First-principles data

| crystal | space group | system | functional | remark | result | lab value |
|---|---|---|---|---|---|---|
| Pb7SnTe8 | Fm-3m | - | DFT-HSE06 | - | mean atomic volume 34.3 Å³ per atom | - |
| Sc₂Ru₄BCSi₂ | Amm2, orthorhombic | in the Sc₂Co₄BCSi₂ lattice | AM05 | - | average DOS within approximately ±0.2 eV of the Fermi level 0.534 states/eV per atom | - |
| WFe₂Ni | P4/mmm, tetragonal | - | DFT-r2SCAN | - | cell parameter a 3.600 Å; length of lattice vector c 3.660 Å; calculated density 12.40 g/cc; average nearest-neighbor distance 2.546 Å; min. W–1NN distance 2.546 Å; longest W bond length in the first coordination shell 2.567 Å | - |
| ZnAlInTiO₆ | R3, rhombohedral | - | MACE-MPA-0 (machine-learned potential) | - | Debye temperature (elastic) 501.4 K | - |
| ordered MgSnSe₁.₅Te₀.₅ | Cm, monoclinic | in the Mg₂Pb₂Se₃Te lattice | DFT-PBEsol | without LO-TO splitting | highest phonon wavenumber at q = 0 (without LO–TO splitting) 226 cm⁻¹ | - |
| MoSbBi | I4/mmm, tetragonal | (001) in-plane biaxial strain of +1.5% | r²SCAN+D3(BJ) | - | cell parameter a 3.279 Å; length of lattice vector c 28.28 Å; calculated density 9.320 g/cc; average nearest-neighbor distance 2.871 Å; min. Mo–1NN distance 2.668 Å; longest Mo bond length in the first coordination shell 3.279 Å | - |
| Zr₃In₂Si | P4/mmm, tetragonal | - | DFT-PBEsol | - | compression modulus 111 GPa | - |
| Zr4AgCu | P4/mmm | - | DFT-r2SCAN | without LO-TO splitting | highest phonon wavenumber at q = 0 (without LO–TO splitting) 209 cm⁻¹ | - |
| BaGe2 | P-3m1 | - | DFT-PBEsol | - | mean atomic volume 26.9 Å³ per atom | BaGe2 (I41/amd): volume = 27.93 Å³/atom (diffraction) |
| Al2PSb | R3m | at 4 GPa | DFT-PBEsol | - | lowest Γ-point phonon frequency excluding acoustic modes (imaginary reported as negative) 59.38 cm⁻¹; phonon thermal conductivity κ_ph in the plane normal to c at 300 K 27.47 W m-1 K-1 | - |
| ordered Cd₂Sn₀.₅Si₀.₅O₄ | F4̄3m, cubic | - | DFT-r2SCAN | - | E_form -1.68 eV per atom | - |
| cubic antiperovskite Ca₃NSb | - | - | HSE06@PBE | - | theoretical band-gap energy 1.33 eV | - |
| ZnGaAl | F4̄3m, cubic | - | DFT-r2SCAN | - | calculated density 5.118 g/cc; average nearest-neighbor distance 2.575 Å; cell parameter a 5.947 Å; avg. NN distance at the Zn site (8 neighbors) 2.575 Å | - |
| V3Se | Pm-3n | - | DFT-PBEsol | without LO-TO splitting | highest phonon wavenumber at q = 0 (without LO–TO splitting) 324 cm⁻¹ | - |
| HgSc2Se4 | P-42m | - | DFT (LDA) | - | compression modulus 30 GPa | - |
| NiAuIn₂ | R3m, rhombohedral | - | PET-OMat-S (machine-learned potential) | - | E_form 0.07 eV per atom | - |